Simulation summary

In2GaScN4 (Cm, No. 8) / PET-OMat-S (machine-learned potential) / volume 15 Å³/atom
MnCoNi2 (Pmmm, No. 47), under uniaxial strain of -2% in the [100] direction / DFT-PBEsol / longest distance from Co to its first shell of neighbours 2.466 Å / mean transverse strain 0.468 %
Bi2Sb2SeS3Te2, 2D sheet / DFT-HSE06 / calculated band gap 1.5 eV
tetragonal perovskite BaTiO3, under uniaxial strain of +0.8% in the [001] direction / DFT-HSE06 / calculated smallest direct gap 3.843 eV; vs measured: unstrained BaTiO3 (tetragonal, P4mm): smallest direct gap 3.13 eV (single crystal, 298 K, from k^2 extrapolation, optical absorption edge)
Sr2CaO3 (P-3m1, No. 164), biaxially strained by -1.2% in the (0001) plane / SevenNet-0 (machine-learned potential) / lowest optical phonon at the zone centre (negative if imaginary) 92.62 cm⁻¹
YNiC2 (Amm2, No. 38) / MACE-MPA-0 (machine-learned potential) / formation energy -0.4 eV/atom
Cu2ZnHfSe4 (I-42m, No. 121), pressure: 4 GPa / DFT-PBEsol / calculated smallest direct gap 1.003 eV
InGaPAs (R3m), -1% biaxial strain in the (0001) plane / HSE06@PBE / calculated smallest direct gap 0.840 eV
PbCd3Te4 (R3m) / SevenNet-0 (machine-learned potential) / lowest optical phonon at the zone centre (negative if imaginary) 16.50 cm⁻¹
Mn2Co2N (Cmmm, No. 65) / DFT-PBEsol / volume 10 Å³/atom
KAu3NI (P3m1) / DFT-PBEsol / density 7.947 g/cm³ / mean distance to the nearest neighbour 2.391 Å / lattice constant a 5.666 Å / lattice constant c 5.795 Å / mean distance from the K site to its 12 nearest neighbours 3.510 Å
NaAuF4 (I4/mcm, No. 140) / PBE0@PBE / calculated band gap 4.9 eV
cubic double perovskite Cs2AgInBr6, pressure: 4.5 GPa / DFT-PBEsol / calculated band gap 0.0 eV; vs measured: Cs2AgInBr6 (Fm-3m) at ambient pressure: optical gap 2.36 eV (powder, diffuse reflectance)
Sc4InN5 (C2/m, No. 12), biaxially strained by -1% in the (001) plane / DFT-r2SCAN / longest distance from In to its first shell of neighbours 2.338 Å / strain normal to the (001) plane 0.609 %
Ba2HfTiO6 (P4/mmm, No. 123), pressure: 1.5 GPa / DFT-PBEsol / lattice constant a 4.064 Å / lattice constant c 8.062 Å / density 7.444 g/cm³ / mean distance to the nearest neighbour 2.160 Å / mean distance from the Ti site to its 6 nearest neighbours 2.001 Å
InGaPSb (Pm, No. 6), (001)-plane biaxial strain: +1.5%, cell clamped out of plane / DFT-PBE / mean distance to the nearest neighbour 2.560 Å / shortest distance from Ga to its first shell of neighbours 2.436 Å / longest distance from Ga to its first shell of neighbours 2.736 Å